At the HSE06@PBE level, rhombohedral magnesium zinc selenide MgZnSe2 [R-3m] (-1% uniaxial strain along [0001]) shows a calculated smallest valence-to-conduction band gap at the same k-point of 1.424 eV.

At the HSE06@PBE level, monoclinic Ga2PAs [Cm] (+1.6% uniaxial strain along [001]) shows a calculated smallest valence-to-conduction band gap at the same k-point of 1.690 eV. Experimentally, GaP0.5As0.5 (alloy, F-43m) has a smallest direct gap of 2.04 eV (polycrystal, 1e+17 carriers per cm³, 300 K, electroreflectance).

According to DFT (PBEsol), rhombohedral Al2AsSb [R3m] (-3% uniaxial strain along [0001]) has a calculated smallest valence-to-conduction band gap at the same k-point of 0.442 eV.

At the r2SCAN meta-GGA level, an isolated sheet of Al2BN3 (+2% biaxial strain in its plane) shows a calculated smallest valence-to-conduction band gap at the same k-point of 3.647 eV.

At the PBE0@PBE level, 4H-zinc sulfide (started as P63mc (form 1)) shows a calculated smallest valence-to-conduction band gap at the same k-point of 3.951 eV. Experiment gives ZnS (P63mc) a band gap of 3.85 eV (4H).

According to DFT (PBEsol), orthorhombic Ag2ClBr [Amm2] (on the lattice of In2ClBr) has a calculated smallest valence-to-conduction band gap at the same k-point of 1.114 eV.

At the HSE06@PBE level, monoclinic AlB2N3 [Cm] (+1% uniaxial strain along [001]) shows a calculated smallest valence-to-conduction band gap at the same k-point of 4.712 eV.

According to WC, monoclinic lead zirconium hafnium oxide Pb3Zr2HfO9 [Pm] has a calculated smallest valence-to-conduction band gap at the same k-point of 2.687 eV.

At the DFT (PBE) level, Li2TaNbO6 [R3] (at 6 GPa) shows a calculated smallest valence-to-conduction band gap at the same k-point of 3.587 eV.

According to DFT-LDA, monoclinic Sn2Ge3SSe4 [Cm] (remark: doubtful: the gap is so narrow that the bands may be crossed or inverted) has a calculated smallest valence-to-conduction band gap at the same k-point of 0.069 eV.

According to r2SCAN meta-GGA, 3C-silicon carbide (-3% uniaxial strain along [110]) has a calculated smallest valence-to-conduction band gap at the same k-point of 4.754 eV. As measured, unstrained SiC (3C, F-43m) has a smallest direct gap of 6.0 eV (298 K).

At the r2SCAN meta-GGA level, tetragonal GeSnO4 [P-4m2] (on the lattice of ZrSnO4) shows a calculated smallest valence-to-conduction band gap at the same k-point of 0.235 eV.

According to RPBE, beta-tridymite SiO2 [P63/mmc] has a calculated smallest valence-to-conduction band gap at the same k-point of 5.893 eV. In the lab, SiO2 (P42/mnm) shows an optical gap of 8.75 eV (single crystal, 290 K, optical absorption threshold).

At the HSE06@PBE level, orthorhombic Cd4SeTe3 [Pmm2] shows a calculated smallest valence-to-conduction band gap at the same k-point of 1.288 eV.

According to PBE0@PBE, InGaAl2O6 [Cm] (+3% biaxial strain in the (010) plane) has a calculated smallest valence-to-conduction band gap at the same k-point of 4.875 eV.

At the DFT (PBE) level, tetragonal thallium potassium lead iodide TlKPb2I6 [P4/mmm] shows a calculated smallest valence-to-conduction band gap at the same k-point of 1.381 eV.